{"compound": "kosmochlor (NaCrSi2O6)", "method": "r2SCANh", "heat of formation [eV atom⁻¹]": -2.82}
{"compound": "alpha-WB", "space_group": "I4_1/amd, #141", "method": "revTPSS", "heat of formation [eV atom⁻¹]": -0.45, "experimental value": "formation enthalpy -66.1 kJ/mol (tetragonal, 298 K)"}
{"compound": "monoclinic CsInTe2", "space_group": "C2/c, #15", "method": "r2SCAN, corrected for spin-orbit coupling", "heat of formation [eV atom⁻¹]": -0.94}
{"compound": "orthorhombic YCu2", "space_group": "Imma, #74", "method": "DFT (LDA)", "heat of formation [eV atom⁻¹]": -0.26}
{"compound": "mcconnellite (CuCrO2)", "method": "vdW-DF2", "heat of formation [eV atom⁻¹]": -1.77, "experimental value": "formation enthalpy -1.738 eV/atom (delafossite 3R, powder, 298 K, third-law analysis of literature emf data with measured heat capacity)"}
{"compound": "C14 ZrAl2", "space_group": "P63/mmc", "method": "r2SCAN+D4", "heat of formation [eV atom⁻¹]": -0.61, "experimental value": "formation enthalpy -169 kJ/mol (give or take 0.023, at 298 K, by solution calorimetry)"}
{"compound": "double perovskite Ca2AlNbO6", "method": "DFT-PBE", "heat of formation [eV atom⁻¹]": -2.99}
{"compound": "monoclinic KClO3", "method": "MACE-MPA-0 (a learned potential that was trained on PBE), at its own relaxed structure and not DFT's", "heat of formation [eV atom⁻¹]": -0.68, "experimental value": "formation enthalpy -398 kJ/mol (at 298 K, from a table of recommended values)"}
{"compound": "cubic TiCoSn", "space_group": "F-43m, #216", "method": "revPBE", "heat of formation [eV atom⁻¹]": -0.29}
{"compound": "tetragonal YAu2", "space_group": "I4/mmm, #139", "method": "RPBE", "heat of formation [eV atom⁻¹]": -0.86, "experimental value": "formation enthalpy -253.8 kJ/mol (high-temperature direct synthesis calorimetry)"}
{"compound": "orthorhombic BaH2", "method": "vdW-DF-cx", "heat of formation [eV atom⁻¹]": -0.59, "experimental value": "formation enthalpy -171.2 kJ/mol (298 K)"}
{"compound": "Bi2O2Se", "space_group": "I4/mmm", "method": "RPBE", "heat of formation [eV atom⁻¹]": -0.81, "experimental value": "formation enthalpy -438 kJ/mol (give or take 0.035, at 298 K, from decomposition pressures)"}
{"compound": "cubic Laves phase LuFe2", "method": "PBE0", "heat of formation [eV atom⁻¹]": 0.04}
{"compound": "CsCl-type YAg", "method": "MACE-MPA-0 (a learned potential that was trained on PBE), at its own relaxed structure and not DFT's", "heat of formation [eV atom⁻¹]": -0.35, "experimental value": "formation enthalpy -53.6 kJ/mol"}
{"compound": "orthorhombic YbFeO3", "method": "revPBE", "heat of formation [eV atom⁻¹]": -1.97}
{"compound": "antifluorite K2S", "method": "r2SCANh", "heat of formation [eV atom⁻¹]": -1.27, "experimental value": "formation enthalpy -91 kcal/mol (298 K)"}